Simulation summary

NbCrN2 (R-3m)
functional: HSE
theoretical electronic band gap: 0.00 eV

NbFeSr2O6 (P4/mmm)
functional: optB86b-vdW
DOS within ~0.2 eV of EF: 0.288 states/eV per atom
electron spin polarization in an energy window around EF: -40.20 %
maximum local spin moment: 3.089 Bohr magnetons

Sc2GaAlN4 (C2/m)
functional: GGA-PBE
volume: 10.3 Å3/atom

Bi2O2Se (I4/mmm)
functional: DFT-LDA
remark: without LO-TO splitting
highest-frequency Γ mode without LO–TO splitting: 443 cm^-1

InCdScO4 (R3m), P = 7.5 GPa
functional: SevenNet-0 (machine-learned potential)
volume: 13.5 Å3/atom

PbSe (Fm-3m), P = 4 GPa
functional: r²SCAN
volume: 27.6 Å3/atom
experiment: PbSe (Fm-3m) at ambient pressure: volume 28.45 Å³/atom (120 K, diffraction)

BaPb2Bi2 (P-3m1)
functional: GGA-PBE
lowest optical phonon frequency at Γ (imaginary shown as negative): 32.00 cm^-1

GeSiO4 (I-4m2), on the lattice of SnSiO4
functional: GW (G0W0@PBE)
theoretical electronic band gap: 3.71 eV